Computed values

[r²SCAN] calcite-type gallium orthoborate: LTC in the direction of easiest heat flow at 300 K from the phonon Boltzmann equation at the r2SCAN level = 17.53 W/(m K)
[HSE06] triclinic bismuth orthotantalate: calculated smallest valence-to-conduction band separation at the same k-point = 4.17 eV, calculated E_gap with SO coupling = 3.78 eV; vs experiment: band gap 3.06 eV (powder, UV-vis diffuse reflectance)
[r2SCAN+DMFT at 600 K with a fixed double counting, paramagnetic, with an assumed rate for phonons] Fe₄CoGe (P4/mmm): ρ(T = 600 K) calculated within DMFT = 125 uOhm cm, DMFT Seebeck coefficient at 600 K = 6.8 uV/K
[rev-vdW-DF2] Mg₂Al₂Te₂Se₃ (P3̄m1): formation enthalpy = -0.90 eV/atom
[r2SCAN+rVV10] Hg₂GeSe₄ (I4̄): LTC in the direction of easiest heat flow at 300 K from the phonon Boltzmann equation at the r2SCAN level = 1.19 W/(m K)
[HSE06] Ho6WO12 (R-3) (remark: 4f levels left out): calculated electronic band gap = 4.44 eV
[r²SCAN] YTiO₃F (C2/m): V/N = 13.6 Å³ per atom
[r²SCAN] V₄Si₂C (Pbam): elastic shear modulus = 125 GPa, Young modulus = 312 GPa
[r2SCAN+rVV10] Cs2ZrW3O12 (C2): formation enthalpy = -2.67 eV/atom
[the Bethe-Salpeter equation (on r2SCAN's bands)] Pr₂OS₂ (P2₁/c): BSE-calculated electron–hole binding energy of the lowest-lying spin-singlet exciton = 0.377 eV, ΔEST = 35.5 meV, polarization-maximized oscillator strength of the lowest bright excitonic transition = 0.7 per nm³, total oscillator strength f_tot of the first bright exciton = 0.241 per nm³, splitting between the lowest singlet and the first non-dark singlet = 0.000 meV, energy separation from S1 to the first bright excitonic state = 0.000 meV
[r²SCAN] YCrB₄ (Pbam), (041) slab: electron work function = 4.06 eV
[r²SCAN] Zr₆Co₂N (P2₁/c): V/N = 18.1 Å³ per atom